Computed values

Crystal; Space group; Functional; Computed band gap E_g [eV]; observed
Hg3S2Se; #9; HSE06+D3; 0.22; -
BaCa2Ga6O12; #174; hybrid DFT (HSE06); 4.90; -
NbSe5; #63; optB86b-vdW; 0.00; -
AlBaInSe4; #125; DD-RSH-CAM with spin-orbit coupling; 3.10; -
FeSbV; #216; hybrid DFT (HSE06); 0.00; -
ZnCoFe4O8; F-43m; hybrid DFT (HSE06); 2.29; ZnCoFe4O8 (alloy, Fd-3m): band gap = 1.31 eV (diffuse reflectance)
BCsS2; #71; hybrid DFT (HSE06); 3.70; -
AsKSn; #186; hybrid DFT (HSE06); 0.92; band gap = 0.65 eV (powder, diffuse reflectance)
BMgO3Rb; #198; DFT (r2SCAN); 5.13; -
CuAlTeS; Cc; DD-r²SCANH with spin-orbit coupling; 2.66; -
Ba8In8O19; #8; hybrid DFT (HSE06); 2.54; -
Bi2SrTe4; #166; HSE06 with spin-orbit coupling; 0.08; -